{"compound": "In2AlN2As", "space_group": "Pm", "system": "+1.6% equibiaxial strain in (010)", "method": "DFT (PBEsol)", "lattice parameter along the a axis [Å]": 6.458, "b lattice parameter [Å]": 3.486, "c-axis lattice parameter [Å]": 9.175, "density [g/cc]": 5.792, "⟨d_NN⟩ [Å]": 2.136, "shortest N–neighbor distance in the first coordination shell [Å]": 1.917}
{"compound": "Al2PAs", "space_group": "P-4m2", "method": "DFT (PBEsol)", "calculated direct band gap [eV]": 1.341}
{"compound": "MgTaNbO6", "space_group": "P42nm", "method": "DFT-LDA", "calculated direct band gap [eV]": 2.541}
{"compound": "Sn2VSe6", "system": "two-dimensional (2D) nanosheet", "method": "PW91", "net magnetic moment μ [μB/atom]": 0.11}
{"compound": "Ti2N2O", "space_group": "I4/mmm", "method": "MACE-MPA-0 (machine-learned potential)", "K_0 [GPa]": 148}
{"compound": "α-tungsten diphosphide", "system": "uniaxially strained by +0.8% along [010]", "method": "DFT (PBEsol)", "lattice parameter along the a axis [Å]": 8.463, "b lattice parameter [Å]": 3.176, "c-axis lattice parameter [Å]": 7.439, "density [g/cc]": 9.357, "⟨d_NN⟩ [Å]": 2.382, "shortest P–neighbor distance in the first coordination shell [Å]": 2.193, "experimental value": "WP2 (alpha, monoclinic OsGe2-type, C2/m): a = 8.49, b = 3.162, c = 7.456 Å (single crystal, single-crystal X-ray diffraction, on the paper's own axes); unstrained WP2 (α, C2/m): density = 9.3 g/cm³"}
{"compound": "TiFe", "space_group": "Pm-3m", "method": "PET-OMat-S (machine-learned potential)", "longitudinal sound velocity v_l (polycrystalline) [km s⁻¹]": 6.791, "polycrystalline shear wave velocity [km s⁻¹]": 3.745, "Debye temperature (elastic) [K]": 530.0, "experimental value": "Debye temperature = 529 K (CsCl type, Mossbauer lattice temperature from 78-295 K slope, bare Fe atom mass assumed, 57Fe Mossbauer recoil-free fraction)"}
{"compound": "GeSi11", "space_group": "P3m1", "method": "DFT-LDA", "m_e* [m0]": 0.28}
{"compound": "Zn4Se3Te", "system": "sheet", "method": "DFT-LDA", "remark": "doubtful", "ionization potential [eV]": 5.47}
{"compound": "hafnium germanate", "space_group": "P-4m2", "method": "PBE0@PBE", "calculated energy gap [eV]": 3.10}
{"compound": "Nb4AsP3", "space_group": "Pmm2", "method": "DFT-LDA", "DOS within ~0.2 eV of E_F [states/eV per atom]": 0.157}
{"compound": "SnSiO4", "space_group": "Cmmm", "method": "SCAN", "hole effective mass (harmonic mean over directions) [m0]": 1.363}
{"compound": "wurtzite gallium(III) nitride", "space_group": "P6_3mc", "system": "+1.5% equibiaxial strain in (11-20)", "method": "Stillinger-Weber (force field)", "strain energy per atom [meV atom⁻¹]": 6.181, "mean in-plane stress σ_∥ (positive = tensile) [GPa]": 5.720}
{"compound": "Mg2PBr", "space_group": "P3m1", "method": "PBE+D3+SOC", "m_e* [m0]": 0.20}
{"compound": "carbon", "space_group": "Fd-3m", "method": "GFN1-xTB (tight binding)", "relative total energy (P63/mmc phase taken as zero) [meV atom⁻¹]": -212.6}
{"compound": "RuCo4Si10", "space_group": "Immm", "system": "(001) biaxial strain, ε_∥ = +1.5%, ε_⊥ = 0", "method": "DFT-LDA", "DOS within ~0.4 eV of E_F [states/eV per atom]": 0.452}
{"compound": "ZrSiO4", "space_group": "I41/amd", "system": "+1.5% uniaxial strain along [001], other dimensions held", "method": "PET-OMat-S (machine-learned potential)", "strain energy per atom [meV atom⁻¹]": 3.325, "σ (uniaxial, tension positive) [GPa]": 6.214}
{"compound": "Ti2PdRuSi4", "space_group": "Pm", "system": "at 3 GPa", "method": "PET-OMAD-S (machine-learned potential)", "volume [Å³ per atom]": 13.8}
{"compound": "LiMg2Mn3O8", "space_group": "R3m", "method": "DFT (PBEsol)", "remark": "doubtful: the average over energy may be far from the value at the Fermi level itself, and can even change the other way", "near-E_F spin polarization [%]": -85.76}
{"compound": "In6AlSb2As5", "space_group": "Cm", "method": "PET-OMat-S (machine-learned potential)", "arithmetic mean of the Voigt and Reuss shear moduli [GPa]": 24.51, "E_VRH [GPa]": 62.37, "Voigt-Reuss-Hill Poisson ratio ν_VRH": 0.272, "Vickers hardness (empirical model) [GPa]": 3.701, "longitudinal sound velocity v_l (polycrystalline) [km s⁻¹]": 3.881, "polycrystalline shear wave velocity [km s⁻¹]": 2.171}
{"compound": "PtNiGe", "space_group": "P3m1", "method": "BLYP", "calculated energy gap [eV]": 0.00}
{"compound": "diamond cubic Si", "space_group": "Fd-3m", "method": "DFT-LDA", "calculated direct band gap [eV]": 2.538, "experimental value": "smallest direct gap = 3.4 eV (diamond, approximate)"}
{"compound": "Sn2SSe", "space_group": "P2_1/c", "method": "revPBE+SOC", "remark": "doubtful: it includes the strain energy of another functional's geometry", "energy relative to the Pmn21 ordering [meV atom⁻¹]": -0.999}
{"compound": "TaVO5", "space_group": "P21/m", "system": "+1% biaxial strain in the (100) plane", "method": "DFT (PBE)", "volume [Å³ per atom]": 13.4, "experimental value": "unstrained TaVO5 (Pnma): volume = 16.19 Å³/atom (diffraction)"}
{"compound": "Pd2GeSi", "space_group": "P2_1/m", "method": "MACE-MPA-0 (machine-learned potential)", "remark": "without LO-TO splitting", "maximum zone-center phonon frequency (no LO-TO splitting) [cm-1]": 300}
{"compound": "Ge2Si", "space_group": "I-4m2", "system": "-2% equibiaxial strain in (110)", "method": "rev-vdW-DF2", "remark": "doubtful", "m_e* [m0]": 0.26}
{"compound": "B2 PdAl", "method": "DFT-LDA", "volume [Å³ per atom]": 13.7}
{"compound": "Zr2TiSiO8", "space_group": "Cmmm", "system": "uniaxially strained by -1% along [100]", "method": "MACE-MPA-0 (machine-learned potential)", "strain energy per atom [meV atom⁻¹]": 1.092, "σ (uniaxial, tension positive) [GPa]": -3.116}
{"compound": "Mg2SrSn2S5", "space_group": "I4/mmm", "method": "SevenNet-0 (machine-learned potential)", "enthalpy of formation [eV/atom]": -1.09}
{"compound": "spinel Sn3N4", "space_group": "Fd-3m", "method": "SevenNet-l3i5 (machine-learned potential)", "volume [Å³ per atom]": 13.7}
{"compound": "Na4LiF5", "space_group": "I4/mmm", "system": "+1% equibiaxial strain in (001)", "method": "DFT (r2SCAN)", "volume [Å³ per atom]": 11.6}
{"compound": "CsRbFCl", "space_group": "P4mm", "method": "vdW-DF-cx", "remark": "doubtful", "hole effective mass (harmonic mean over directions) [m0]": 3.402}